Relaxed structures from a DFT study of interstitial Ta in La2O3 (Ia-3)

They can include metastable forms and reference structures, such as a clean host or a free molecule. Learned potentials proposed many of the starting structures, and made any amorphous part.

A periodic cell (La32O48Ta, charge +4, atomic moments summing to 0.8 μB), relaxed in r2SCAN with forces of up to 0.19 eV/Å left:
81
Lattice="0 0 -11.3787 0 11.3787 0 11.3787 0 0" pbc="T T T"
La 0.006 0.008 -11.359
La 5.594 5.723 -11.353
La 8.523 8.285 -11.377
O 7.222 4.199 -10.299
O 4.134 1.5 -10.203
O 1.594 7.167 -10.213
O 9.808 9.918 -10.215
O 10.237 1.601 -9.902
O 1.158 4.12 -9.928
O 9.94 6.851 -9.878
O 6.868 7.306 -9.871
O 4.535 9.804 -9.908
O 7.143 1.16 -9.796
O 1.459 10.214 -9.781
O 4.229 4.51 -9.747
La 5.688 2.815 -8.877
La 8.211 5.69 -8.846
La 0.001 8.52 -8.836
La 3.167 0.024 -8.569
La 2.512 5.718 -8.587
La 8.869 11.358 -8.59
La 0.062 2.825 -8.259
La 5.665 8.614 -8.245
O 4.208 6.949 -7.362
O 1.466 1.212 -7.34
O 10.218 9.817 -7.165
O 7.141 10.237 -7.244
O 4.58 1.638 -7.117
O 1.179 7.243 -7.077
O 9.886 1.449 -6.953
O 7.159 4.25 -6.996
O 9.818 5.054 -7.03
O 1.63 4.214 -6.876
O 4.084 9.969 -6.869
O 7.456 6.977 -6.711
La 5.326 5.629 -5.822
La 2.833 2.476 -5.69
La 8.534 2.746 -5.69
Ta 8.522 5.628 -5.689
La 2.838 8.308 -5.692
La 8.524 9.023 -5.691
La 0.055 11.353 -5.731
La 5.616 11.357 -5.651
La 0.341 5.635 -5.56
O 9.6 6.977 -4.677
O 4.037 4.214 -4.505
O 1.589 9.967 -4.516
O 7.166 1.455 -4.433
O 9.89 4.246 -4.369
O 1.083 1.638 -4.267
O 7.229 5.071 -4.342
O 4.493 7.244 -4.303
O 6.83 9.818 -4.218
O 9.906 10.238 -4.14
O 4.202 1.211 -4.042
O 1.462 6.954 -4.022
La 5.607 2.822 -3.121
La 0.002 8.616 -3.138
La 2.499 0.025 -2.815
La 3.155 5.718 -2.794
La 8.177 11.359 -2.795
La 11.36 2.818 -2.506
La 8.841 5.694 -2.531
La 5.673 8.52 -2.542
O 9.905 1.163 -1.59
O 1.44 4.514 -1.634
O 4.209 10.211 -1.606
O 6.813 1.602 -1.478
O 4.516 4.123 -1.454
O 7.114 6.85 -1.494
O 10.184 7.31 -1.506
O 1.136 9.803 -1.473
O 1.537 1.499 -1.178
O 4.078 7.165 -1.168
O 7.246 9.919 -1.165
O 9.828 4.202 -1.077
La 5.663 0.005 -0.027
La 8.527 2.471 0.001
La 2.836 3.157 -0.004
La 0.079 5.722 -0.022
La 2.837 8.885 -0.002

A periodic cell (La64O96Ta, charge +4, atomic moments summing to 0.8 μB), relaxed in r2SCAN:
161
Lattice="-11.3787 -11.3787 0 -11.3787 0 -11.3787 0 -11.3787 -11.3787" pbc="T T T"
O -12.969 -12.819 -21.611
O -15.911 -15.446 -21.274
O -18.54 -18.222 -21.164
La -13.903 -11.401 -19.964
La -14.543 -17.05 -19.906
La -17.06 -14.194 -19.577
La -11.308 -8.561 -19.647
O -18.533 -15.862 -18.654
O -9.913 -10.175 -18.727
O -12.542 -12.949 -18.551
O -15.613 -12.469 -18.621
O -18.223 -21.165 -18.537
O -15.905 -18.626 -18.534
O -21.161 -18.554 -18.273
O -12.881 -9.924 -18.332
O -15.486 -15.574 -18.231
La -17.081 -22.724 -17.067
La -14.224 -19.565 -17.067
La -17.063 -17.044 -17.074
La -11.384 -17.04 -17.059
La -19.874 -14.493 -17.051
La -14.224 -13.873 -17.067
La -11.33 -11.414 -17.107
La -8.5 -8.873 -17.074
La -14.226 -8.638 -17.07
La -17.118 -11.413 -17.028
La -22.401 -17.134 -16.949
O -15.493 -21.284 -15.912
O -18.701 -18.502 -15.921
O -12.96 -15.571 -15.903
O -9.778 -12.796 -15.915
O -15.568 -9.922 -15.804
O -12.854 -7.153 -15.753
O -12.544 -18.621 -15.601
O -18.231 -15.455 -15.6
O -15.906 -12.947 -15.585
O -10.276 -9.733 -15.646
O -15.621 -18.212 -15.48
O -9.916 -15.857 -15.479
O -12.835 -12.466 -15.514
O -7.167 -10.201 -15.498
O -21.282 -15.833 -15.4
La -17.067 -19.895 -14.562
La -11.389 -14.189 -14.553
La -19.556 -17.052 -14.196
La -13.906 -17.045 -14.229
La -14.545 -11.399 -14.172
La -8.862 -11.355 -14.213
La -3.194 -11.358 -14.216
La -11.388 -19.889 -13.904
La -17.069 -14.208 -13.891
La -5.692 -14.23 -13.92
La -11.375 -8.56 -13.877
La -13.894 -5.683 -13.912
O -12.844 -21.592 -12.978
O -9.906 -18.218 -12.971
O -18.538 -12.526 -12.951
O -7.153 -12.535 -12.993
O -9.937 -6.849 -12.998
O -15.614 -15.884 -12.939
O -12.537 -15.444 -12.859
O -21.618 -12.964 -12.852
O -12.838 -10.2 -12.949
O -4.537 -9.793 -12.862
O -12.56 -4.089 -12.863
O -10.212 -12.931 -12.838
O -15.927 -9.762 -12.834
O -6.859 -7.254 -12.834
O -7.285 -15.582 -12.561
O -9.822 -9.872 -12.556
O -12.962 -18.504 -12.526
O -18.655 -15.591 -12.524
O -15.478 -12.819 -12.525
O -4.131 -12.843 -12.55
O -12.923 -7.182 -12.475
La -11.373 -22.731 -11.382
La -8.534 -19.581 -11.38
La -11.347 -17.035 -11.43
La -14.197 -14.501 -11.42
La -19.913 -13.876 -11.379
La -8.532 -13.872 -11.377
La -17.075 -11.355 -11.379
La -11.367 -11.376 -11.353
La -5.701 -11.376 -11.4
La -2.839 -8.871 -11.427
La -8.534 -8.196 -11.378
La -5.737 -5.673 -11.41
La -5.725 -17.035 -11.325
La -14.229 -8.873 -11.33
La -11.334 -5.674 -11.341
La -14.25 -3.124 -11.336
O -4.146 -7.181 -10.28
O -9.783 -15.584 -10.199
O -12.935 -12.844 -10.202
O -18.649 -9.903 -10.229
O -7.247 -9.873 -10.197
O -15.487 -7.127 -10.233
O -9.791 -4.214 -10.234
O -10.227 -18.64 -9.918
O -12.824 -15.911 -9.854
O -15.886 -15.467 -9.892
O -18.206 -12.965 -9.906
O -6.854 -12.931 -9.915
O -12.531 -9.793 -9.893
O -1.143 -9.762 -9.926
O -10.209 -7.256 -9.92
O -9.913 -12.536 -9.763
O -15.602 -10.219 -9.781
O -4.231 -10.202 -9.807
O -7.13 -6.85 -9.752
O -12.835 -4.505 -9.815
O -9.91 -1.148 -9.81
La -5.691 -8.561 -8.877
La -17.057 -8.517 -8.856
La -11.376 -2.83 -8.869
La -11.37 -14.231 -8.836
La -3.175 -5.683 -8.842
La -8.83 -17.037 -8.562
La -19.579 -11.357 -8.563
La -8.891 -5.671 -8.56
La -13.874 -11.357 -8.539
La -8.206 -11.361 -8.54
La -11.383 -8.515 -8.191
La -5.719 -2.775 -8.246
O -7.165 -4.453 -7.356
O -15.594 -12.576 -7.27
O -9.902 -10.201 -7.262
O -12.826 -6.831 -7.274
O -10.215 -4.074 -7.157
O -10.198 -15.524 -7.071
O -12.525 -12.94 -7.145
O -6.794 -9.733 -7.111
O -4.218 -7.147 -6.999
O -1.557 -6.347 -7.035
O -7.268 -1.438 -6.876
O -7.29 -12.799 -6.838
O -12.952 -9.906 -6.84
O -9.747 -7.121 -6.834
O -3.915 -4.42 -6.696
La -6.046 -5.752 -5.809
La -14.223 -13.742 -5.688
La -11.363 -11.352 -5.691
La -8.571 -8.872 -5.683
Ta -2.845 -5.77 -5.687
La -8.573 -3.11 -5.705
O -1.772 -4.421 -4.681
O -9.798 -12.819 -4.5
O -7.287 -7.173 -4.486
O -4.134 -6.343 -4.34
O -6.869 -4.14 -4.308
O -10.227 -9.787 -4.222
O -4.542 -1.558 -4.233
O -12.85 -12.575 -4.106
O -7.157 -10.172 -4.033
La -11.35 -14.155 -3.131
La -5.763 -8.559 -3.113
La -8.869 -11.353 -2.816
La -8.238 -5.655 -2.819
O -6.842 -7.259 -1.462
O -4.245 -4.534 -1.521
O -9.8 -9.901 -1.151

A periodic cell (La32O48Ta, charge +5), relaxed in HSE06:
81
Lattice="0 0 -11.3787 0 11.3787 0 11.3787 0 0" pbc="T T T"
O 7.244 4.274 -10.313
O 4.126 1.482 -10.239
O 1.594 7.145 -10.165
O 4.417 9.793 -9.97
O 10.168 1.581 -9.926
O 1.195 4.08 -9.91
O 4.24 4.574 -9.854
O 9.297 9.793 -9.887
O 7.114 1.278 -9.802
O 7.197 7.776 -9.803
O 1.421 10.303 -9.838
O 9.806 7.183 -9.294
La 5.624 2.882 -8.891
La 0.36 8.542 -8.758
La 3.158 0.07 -8.572
La 8.326 5.333 -8.553
La 8.761 0.347 -8.528
La 2.549 5.612 -8.508
Ta 8.544 8.53 -8.54
La 5.348 8.519 -8.324
La 0.085 2.799 -8.192
O 7.281 9.876 -7.787
O 9.973 4.403 -7.278
O 9.89 9.284 -7.277
O 1.467 1.108 -7.228
O 4.513 1.603 -7.173
O 6.918 4.102 -7.156
O 4.288 6.758 -7.243
O 7.792 7.266 -7.193
O 1.292 7.269 -7.112
O 4.114 9.916 -6.917
O 9.842 1.409 -6.768
O 1.582 4.2 -6.842
La 5.603 0.052 -5.664
La 2.843 2.511 -5.692
La 0.016 5.682 -5.69
La 0.066 0.027 -5.6
La 8.572 3.147 -5.625
La 5.666 5.589 -5.639
La 2.894 8.18 -5.622
La 8.532 8.748 -5.345
O 7.231 1.454 -4.584
O 4.153 4.22 -4.561
O 1.618 9.899 -4.51
O 9.805 7.101 -4.414
O 6.771 9.829 -4.285
O 4.234 1.133 -4.151
O 1.145 1.541 -4.231
O 10.241 4.112 -4.211
O 4.587 7.218 -4.239
O 7.177 4.502 -4.089
O 1.496 6.832 -4.121
O 9.928 10.155 -4.112
La 5.694 2.832 -3.182
La 0.081 8.499 -3.158
La 8.193 0.07 -2.891
La 3.186 5.68 -2.863
La 2.525 0.002 -2.84
La 8.893 5.612 -2.809
La 0.015 2.853 -2.522
La 5.626 8.561 -2.547
O 9.911 1.182 -1.614
O 1.475 4.55 -1.551
O 7.158 6.907 -1.591
O 4.213 10.228 -1.581
O 6.845 1.571 -1.493
O 4.562 4.14 -1.472
O 1.121 9.843 -1.466
O 10.316 7.233 -1.419
O 7.281 9.959 -1.288
O 4.09 7.163 -1.192
O 1.554 1.461 -1.143
O 9.856 4.227 -1.119
La 8.556 8.313 -0.358
La 0.042 0.092 -0.062
La 8.512 2.536 -0.079
La 5.643 5.653 -0.104
La 2.812 8.882 -0.081
La 5.693 0.002 -0.013
La 2.865 3.169 -0.012
La 0.104 5.63 -0.039

A periodic cell (La32O48Ta, charge +4, net moment 1 μB), relaxed in HSE06:
81
Lattice="0 0 -11.3787 0 11.3787 0 11.3787 0 0" pbc="T T T"
O 7.226 4.259 -10.305
O 4.119 1.479 -10.231
O 1.579 7.158 -10.168
O 4.423 9.779 -9.962
O 10.174 1.614 -9.931
O 1.183 4.092 -9.904
O 9.428 9.844 -9.901
O 7.12 1.268 -9.807
O 4.227 4.571 -9.833
O 7.122 7.641 -9.795
O 1.445 10.315 -9.85
O 9.808 7.169 -9.234
La 5.624 2.869 -8.885
La 0.322 8.589 -8.756
La 3.164 0.058 -8.562
La 8.802 0.316 -8.533
La 8.265 5.371 -8.534
La 2.525 5.629 -8.505
Ta 8.534 8.533 -8.534
La 5.366 8.476 -8.31
La 0.064 2.818 -8.181
O 7.259 9.897 -7.833
O 9.947 4.419 -7.26
O 9.945 9.425 -7.272
O 1.462 1.116 -7.234
O 4.506 1.595 -7.162
O 4.243 6.751 -7.217
O 7.639 7.222 -7.166
O 6.894 4.073 -7.136
O 1.266 7.286 -7.105
O 4.11 9.907 -6.898
O 9.841 1.428 -6.762
O 1.57 4.208 -6.836
La 5.596 0.043 -5.659
La 2.832 2.513 -5.686
La 5.683 5.616 -5.65
La 11.376 5.691 -5.685
La 0.038 0.009 -5.62
La 8.567 3.149 -5.614
La 2.878 8.182 -5.613
La 8.537 8.766 -5.443
O 7.225 1.448 -4.572
O 4.152 4.223 -4.555
O 1.599 9.902 -4.503
O 9.793 7.12 -4.434
O 6.781 9.821 -4.291
O 1.133 1.543 -4.229
O 10.235 4.123 -4.198
O 4.576 7.221 -4.227
O 4.223 1.132 -4.148
O 7.168 4.505 -4.077
O 1.479 6.837 -4.104
O 9.922 10.169 -4.104
La 5.687 2.835 -3.176
La 0.049 8.511 -3.148
La 8.188 0.045 -2.885
La 3.185 5.682 -2.857
La 2.503 0.005 -2.831
La 8.879 5.642 -2.803
La 0.001 2.852 -2.512
La 5.639 8.554 -2.541
O 9.899 1.182 -1.611
O 7.146 6.897 -1.584
O 4.21 10.229 -1.585
O 6.833 1.563 -1.49
O 4.555 4.145 -1.459
O 1.466 4.555 -1.54
O 1.112 9.844 -1.461
O 10.287 7.244 -1.397
O 7.274 9.946 -1.254
O 4.09 7.163 -1.185
O 1.537 1.464 -1.133
O 9.842 4.239 -1.116
La 8.53 8.3 -0.245
La 8.5 2.538 -0.074
La 5.65 5.678 -0.068
La 2.81 8.884 -0.075
La 0.005 0.071 -0.038
La 2.857 3.174 -0.002
La 0.092 5.644 -0.029
La 5.691 11.375 -0.003

A periodic cell (La32O48Ta, charge +3, net moment 2 μB), relaxed in HSE06 with forces of up to 0.11 eV/Å left:
81
Lattice="0 0 -11.3787 0 11.3787 0 11.3787 0 0" pbc="T T T"
La 0.053 5.66 -11.371
La 5.697 11.372 -11.371
O 7.219 4.247 -10.303
O 4.113 1.479 -10.235
O 1.601 7.146 -10.185
O 9.449 9.839 -9.951
O 10.188 1.601 -9.92
O 1.18 4.093 -9.899
O 4.446 9.79 -9.946
O 7.122 1.242 -9.789
O 4.226 4.57 -9.832
O 7.116 7.614 -9.84
O 1.439 10.304 -9.848
O 9.839 7.115 -9.445
La 5.634 2.87 -8.886
La 0.245 8.566 -8.799
La 3.161 0.046 -8.56
La 8.265 5.443 -8.565
La 8.802 0.245 -8.5
La 2.527 5.64 -8.507
Ta 8.534 8.533 -8.533
La 5.443 8.5 -8.267
La 0.055 2.816 -8.181
O 7.228 9.951 -7.621
O 9.946 4.445 -7.277
O 1.462 1.116 -7.234
O 4.508 1.593 -7.167
O 4.248 6.762 -7.218
O 9.951 9.451 -7.227
O 6.88 4.085 -7.147
O 7.618 7.228 -7.115
O 1.242 7.275 -7.121
O 4.088 9.92 -6.88
O 9.848 1.441 -6.763
O 1.573 4.208 -6.831
La 5.636 0.028 -5.695
La 2.837 2.505 -5.687
La 5.697 5.633 -5.661
La 11.37 5.694 -5.695
La 8.56 3.164 -5.642
La 2.871 8.181 -5.634
La 0.028 11.371 -5.637
La 8.502 8.8 -5.443
O 7.236 1.462 -4.572
O 4.151 4.229 -4.556
O 1.595 9.9 -4.508
O 9.79 7.122 -4.446
O 4.229 1.131 -4.153
O 1.132 1.535 -4.229
O 10.236 4.112 -4.209
O 4.572 7.233 -4.227
O 6.765 9.847 -4.249
O 7.167 4.508 -4.091
O 1.48 6.831 -4.116
O 9.921 10.186 -4.087
La 5.687 2.835 -3.184
La 0.047 8.505 -3.162
La 8.181 0.054 -2.871
La 3.181 5.686 -2.852
La 2.508 0.001 -2.837
La 8.887 5.633 -2.818
La 0.002 2.852 -2.506
La 5.642 8.559 -2.527
O 9.9 1.179 -1.596
O 7.147 6.88 -1.601
O 4.209 10.234 -1.572
O 6.832 1.574 -1.481
O 4.555 4.152 -1.46
O 1.458 4.556 -1.536
O 1.116 9.833 -1.463
O 10.302 7.218 -1.439
O 4.093 7.166 -1.18
O 7.277 9.944 -1.243
O 1.536 1.459 -1.133
O 9.832 4.225 -1.116
La 8.566 8.267 -0.245
La 5.66 5.694 -0.052
La 2.815 8.885 -0.053
La 11.371 0.052 -0.027
La 8.507 2.524 -0.045
La 2.851 3.183 -0.002

A periodic cell (La32O48Ta, charge +2, net moment 3 μB), relaxed in HSE06:
81
Lattice="0 0 -11.3787 0 11.3787 0 11.3787 0 0" pbc="T T T"
La 0.024 5.686 -11.366
O 7.234 4.23 -10.272
O 4.107 1.483 -10.226
O 1.598 7.148 -10.195
O 9.637 9.835 -9.988
O 10.195 1.595 -9.919
O 1.17 4.108 -9.904
O 4.472 9.794 -9.944
O 7.121 1.215 -9.797
O 4.232 4.565 -9.817
O 7.08 7.428 -9.836
O 1.458 10.271 -9.831
O 9.835 7.079 -9.638
La 5.648 2.859 -8.879
La 0.187 8.549 -8.819
La 3.165 0.034 -8.554
La 8.248 5.499 -8.551
La 8.819 0.187 -8.516
La 2.523 5.653 -8.512
Ta 8.533 8.533 -8.534
La 0.04 2.828 -8.187
La 5.502 8.517 -8.247
O 7.232 9.987 -7.429
O 9.946 4.472 -7.27
O 1.457 1.122 -7.249
O 4.519 1.579 -7.163
O 4.23 6.795 -7.236
O 9.987 9.637 -7.231
O 6.872 4.092 -7.147
O 7.43 7.23 -7.079
O 1.216 7.271 -7.122
O 4.092 9.917 -6.872
O 9.833 1.457 -6.795
O 1.582 4.205 -6.841
La 5.665 0.001 -5.701
La 2.842 2.496 -5.685
La 8.555 3.162 -5.653
La 0.001 5.69 -5.689
La 5.7 5.667 -5.685
La 0.003 11.364 -5.663
La 2.86 8.184 -5.648
La 8.517 8.819 -5.5
O 7.248 1.456 -4.566
O 4.144 4.227 -4.555
O 9.795 7.12 -4.471
O 1.582 9.902 -4.519
O 1.134 1.545 -4.228
O 10.227 4.106 -4.205
O 4.566 7.251 -4.23
O 6.796 9.831 -4.229
O 4.228 1.133 -4.143
O 7.163 4.52 -4.109
O 1.484 6.84 -4.105
O 9.918 10.192 -4.09
La 5.685 2.841 -3.192
La 0.035 8.512 -3.166
La 8.186 0.041 -2.86
La 2.495 0.004 -2.841
La 8.88 5.647 -2.828
La 3.194 5.683 -2.848
La 0.004 2.846 -2.496
La 5.653 8.554 -2.522
O 9.903 1.168 -1.58
O 7.148 6.873 -1.598
O 4.205 10.226 -1.583
O 6.84 1.581 -1.482
O 4.555 4.143 -1.46
O 1.461 4.554 -1.545
O 10.271 7.234 -1.459
O 1.123 9.815 -1.458
O 4.106 7.163 -1.17
O 7.272 9.945 -1.217
O 1.545 1.46 -1.133
O 9.818 4.231 -1.122
La 8.549 8.246 -0.189
La 11.366 0.021 -0.004
La 8.512 2.525 -0.035
La 2.847 3.191 -0.003
La 5.685 5.702 -0.024
La 2.83 8.881 -0.04
La 5.688 11.375 0

A periodic cell (La32O48Ta, charge +1, net moment 2 μB), relaxed in HSE06:
81
Lattice="0 0 -11.3787 0 11.3787 0 11.3787 0 0" pbc="T T T"
La 2.838 3.187 -11.374
La 5.683 11.364 -11.375
La 11.348 11.375 -11.367
La 0.001 5.693 -11.347
O 7.229 4.214 -10.267
O 4.098 1.474 -10.221
O 1.593 7.141 -10.192
O 9.699 9.853 -10.004
O 10.194 1.6 -9.921
O 1.159 4.099 -9.895
O 4.47 9.781 -9.947
O 7.115 1.207 -9.802
O 4.22 4.554 -9.805
O 7.033 7.36 -9.835
O 1.471 10.266 -9.835
O 9.835 7.055 -9.644
La 5.645 2.849 -8.877
La 0.159 8.558 -8.811
La 3.166 0.018 -8.551
La 8.825 0.152 -8.519
La 8.226 5.516 -8.538
La 2.508 5.648 -8.506
Ta 8.526 8.523 -8.528
La 0.028 2.818 -8.18
La 5.516 8.488 -8.245
O 7.218 9.991 -7.412
O 1.454 1.114 -7.252
O 9.937 4.461 -7.255
O 4.514 1.568 -7.163
O 4.203 6.779 -7.222
O 10.02 9.685 -7.221
O 6.859 4.067 -7.136
O 7.354 7.193 -7.052
O 1.205 7.265 -7.11
O 4.081 9.905 -6.865
O 9.823 1.454 -6.79
O 1.576 4.193 -6.836
La 2.836 2.481 -5.682
La 5.704 5.671 -5.691
La 11.369 5.682 -5.683
La 11.357 11.337 -5.672
La 5.673 11.353 -5.709
La 8.55 3.154 -5.647
La 2.853 8.173 -5.641
La 8.52 8.796 -5.556
O 7.245 1.445 -4.564
O 4.131 4.213 -4.546
O 9.801 7.101 -4.469
O 1.574 9.892 -4.517
O 1.129 1.541 -4.224
O 10.222 4.096 -4.196
O 4.556 7.239 -4.222
O 6.776 9.823 -4.227
O 4.222 1.121 -4.141
O 7.157 4.51 -4.102
O 1.478 6.828 -4.095
O 9.923 10.197 -4.073
La 5.679 2.83 -3.19
La 0.017 8.503 -3.159
La 8.18 0.016 -2.866
La 3.19 5.672 -2.839
La 8.872 5.651 -2.812
La 2.483 11.374 -2.84
La 11.374 2.837 -2.488
La 5.657 8.543 -2.519
O 9.894 1.158 -1.576
O 7.129 6.849 -1.604
O 4.195 10.217 -1.583
O 6.83 1.572 -1.482
O 4.544 4.126 -1.455
O 1.451 4.547 -1.537
O 10.276 7.223 -1.451
O 1.118 9.807 -1.456
O 4.1 7.154 -1.161
O 7.252 9.945 -1.209
O 1.543 1.455 -1.132
O 9.808 4.223 -1.115
La 8.532 8.251 -0.122
La 8.503 2.513 -0.031
La 5.695 5.708 -0.006
La 2.821 8.873 -0.037

A periodic cell (La32O48Ta, net moment 1 μB), relaxed in HSE06:
81
Lattice="0 0 -11.3787 0 11.3787 0 11.3787 0 0" pbc="T T T"
La 2.834 3.191 -11.374
La 5.702 5.716 -11.372
La 5.683 11.367 -11.372
La 11.333 11.367 -11.352
La 11.371 5.7 -11.335
O 7.219 4.207 -10.285
O 4.095 1.479 -10.223
O 1.608 7.126 -10.208
O 9.7 9.85 -10.027
O 10.206 1.604 -9.927
O 1.158 4.096 -9.892
O 7.027 7.347 -9.856
O 4.467 9.803 -9.95
O 7.104 1.205 -9.809
O 4.22 4.551 -9.806
O 1.464 10.279 -9.835
O 9.853 7.024 -9.702
La 5.654 2.857 -8.878
La 0.114 8.541 -8.811
La 3.161 0.016 -8.549
La 8.809 0.111 -8.509
La 8.243 5.557 -8.547
La 2.512 5.652 -8.508
Ta 8.526 8.523 -8.529
La 0.02 2.811 -8.178
La 5.56 8.505 -8.246
O 7.199 10.022 -7.355
O 1.453 1.116 -7.251
O 4.515 1.571 -7.165
O 9.948 4.463 -7.248
O 4.21 6.767 -7.222
O 10.025 9.699 -7.201
O 6.847 4.063 -7.13
O 1.207 7.243 -7.107
O 7.353 7.196 -7.03
O 9.834 1.461 -6.772
O 1.579 4.188 -6.835
O 4.065 9.92 -6.849
La 2.839 2.477 -5.683
La 8.547 3.158 -5.657
La 5.719 5.679 -5.705
La 11.369 5.679 -5.685
La 2.859 8.172 -5.656
La 5.682 11.346 -5.721
La 11.35 11.33 -5.684
La 8.509 8.806 -5.563
O 7.249 1.45 -4.557
O 4.127 4.214 -4.542
O 9.806 7.101 -4.468
O 1.575 9.886 -4.518
O 1.134 1.543 -4.22
O 10.221 4.091 -4.194
O 4.556 7.246 -4.223
O 6.77 9.83 -4.213
O 4.218 1.131 -4.129
O 7.163 4.513 -4.101
O 1.482 6.828 -4.097
O 9.925 10.202 -4.068
La 5.682 2.836 -3.196
La 0.019 8.502 -3.163
La 8.176 0.016 -2.862
La 3.194 5.677 -2.837
La 8.877 5.651 -2.816
La 2.479 11.369 -2.841
La 11.371 2.832 -2.482
La 5.654 8.544 -2.514
O 9.89 1.154 -1.577
O 7.127 6.844 -1.611
O 4.191 10.218 -1.581
O 6.831 1.576 -1.484
O 4.539 4.124 -1.459
O 1.455 4.537 -1.548
O 10.282 7.216 -1.465
O 1.118 9.8 -1.455
O 4.098 7.16 -1.161
O 7.247 9.945 -1.21
O 1.547 1.453 -1.136
O 9.804 4.218 -1.12
La 8.543 8.24 -0.115
La 8.505 2.509 -0.022
La 2.815 8.874 -0.022

A periodic cell (La32O48Ta, charge +5), relaxed in DD-RSH-CAM:
81
Lattice="0 0 -11.3787 0 11.3787 0 11.3787 0 0" pbc="T T T"
O 7.25 4.272 -10.304
O 4.128 1.478 -10.234
O 1.589 7.139 -10.166
O 4.414 9.793 -9.962
O 10.169 1.575 -9.932
O 1.196 4.079 -9.914
O 4.242 4.561 -9.855
O 9.288 9.78 -9.881
O 7.122 1.28 -9.803
O 7.203 7.785 -9.79
O 1.423 10.293 -9.834
O 9.794 7.19 -9.286
La 5.629 2.876 -8.892
La 0.352 8.53 -8.768
La 3.16 0.071 -8.566
La 8.771 0.339 -8.541
La 8.317 5.343 -8.541
La 2.549 5.611 -8.516
Ta 8.544 8.53 -8.54
La 5.356 8.531 -8.314
La 0.079 2.805 -8.19
O 7.294 9.87 -7.796
O 9.964 4.402 -7.278
O 9.884 9.275 -7.291
O 1.467 1.122 -7.226
O 4.511 1.604 -7.168
O 6.918 4.107 -7.15
O 4.286 6.768 -7.248
O 7.8 7.28 -7.2
O 1.294 7.268 -7.12
O 4.12 9.921 -6.916
O 9.837 1.409 -6.777
O 1.58 4.203 -6.847
La 5.598 0.053 -5.65
La 2.843 2.511 -5.695
La 0.013 5.683 -5.692
La 0.066 0.041 -5.595
La 8.569 3.147 -5.622
La 5.652 5.585 -5.639
La 2.889 8.179 -5.627
La 8.544 8.758 -5.353
O 7.229 1.454 -4.571
O 4.154 4.222 -4.557
O 1.618 9.903 -4.509
O 9.805 7.109 -4.411
O 6.78 9.823 -4.283
O 4.235 1.136 -4.151
O 1.149 1.541 -4.232
O 10.237 4.114 -4.214
O 4.574 7.217 -4.239
O 7.171 4.499 -4.089
O 1.492 6.837 -4.125
O 9.934 10.156 -4.116
La 5.697 2.83 -3.182
La 0.083 8.505 -3.159
La 8.192 0.066 -2.886
La 3.184 5.685 -2.864
La 8.895 5.615 -2.816
La 2.524 11.376 -2.84
La 0.01 2.853 -2.521
La 5.624 8.555 -2.545
O 9.916 1.183 -1.614
O 1.474 4.546 -1.552
O 7.153 6.905 -1.586
O 4.216 10.224 -1.578
O 6.849 1.568 -1.49
O 4.559 4.141 -1.471
O 1.134 9.844 -1.465
O 10.306 7.238 -1.42
O 7.281 9.951 -1.291
O 4.091 7.157 -1.194
O 1.554 1.461 -1.146
O 9.857 4.228 -1.131
La 8.543 8.303 -0.349
La 0.056 0.097 -0.063
La 8.518 2.535 -0.081
La 0.11 5.629 -0.053
La 5.643 5.64 -0.108
La 2.819 8.881 -0.077
La 5.695 0 -0.011
La 2.865 3.171 -0.007

A periodic cell (La32O48Ta, charge +4, net moment 1 μB), relaxed in DD-RSH-CAM:
81
Lattice="0 0 -11.3787 0 11.3787 0 11.3787 0 0" pbc="T T T"
La 2.857 3.175 -11.375
O 7.229 4.257 -10.296
O 4.122 1.476 -10.226
O 1.572 7.153 -10.17
O 4.421 9.781 -9.957
O 10.178 1.607 -9.937
O 1.184 4.092 -9.908
O 9.43 9.831 -9.899
O 7.128 1.269 -9.808
O 4.227 4.559 -9.833
O 7.127 7.641 -9.787
O 1.446 10.307 -9.845
O 9.797 7.174 -9.215
La 5.629 2.863 -8.887
La 0.315 8.581 -8.763
La 3.166 0.058 -8.556
La 8.814 0.308 -8.546
La 8.253 5.38 -8.521
La 2.522 5.629 -8.511
Ta 8.534 8.533 -8.534
La 5.373 8.485 -8.304
La 0.059 2.823 -8.18
O 7.27 9.892 -7.853
O 9.94 4.418 -7.259
O 9.94 9.425 -7.28
O 1.462 1.128 -7.233
O 4.504 1.595 -7.158
O 4.242 6.758 -7.221
O 7.637 7.235 -7.168
O 6.889 4.08 -7.13
O 1.267 7.284 -7.11
O 4.117 9.913 -6.896
O 9.838 1.43 -6.77
O 1.567 4.211 -6.841
La 2.832 2.512 -5.691
La 11.374 5.691 -5.686
La 0.041 0.023 -5.614
La 5.588 0.048 -5.642
La 8.561 3.152 -5.614
La 5.668 5.609 -5.647
La 2.872 8.181 -5.619
La 8.549 8.771 -5.447
O 7.224 1.449 -4.559
O 4.15 4.225 -4.55
O 1.598 9.905 -4.501
O 9.795 7.126 -4.432
O 6.79 9.818 -4.292
O 1.138 1.543 -4.231
O 10.23 4.125 -4.202
O 4.563 7.221 -4.227
O 4.223 1.138 -4.146
O 7.165 4.504 -4.077
O 1.476 6.841 -4.106
O 9.927 10.17 -4.109
La 5.693 2.837 -3.177
La 0.051 8.516 -3.15
La 8.186 0.041 -2.881
La 3.186 5.688 -2.855
La 2.502 -0.001 -2.833
La 8.881 5.646 -2.807
La 11.374 2.85 -2.511
La 5.638 8.549 -2.539
O 9.902 1.183 -1.611
O 7.14 6.895 -1.579
O 4.213 10.225 -1.582
O 6.837 1.562 -1.487
O 4.551 4.144 -1.458
O 1.465 4.549 -1.542
O 1.125 9.845 -1.462
O 10.276 7.247 -1.396
O 7.272 9.94 -1.255
O 4.091 7.161 -1.186
O 1.539 1.463 -1.138
O 9.843 4.238 -1.129
La 8.518 8.295 -0.24
La 8.506 2.535 -0.073
La 5.647 5.664 -0.074
La 2.815 8.886 -0.07
La 0.021 0.077 -0.041
La 0.101 5.639 -0.046
La 5.693 11.375 -0.002
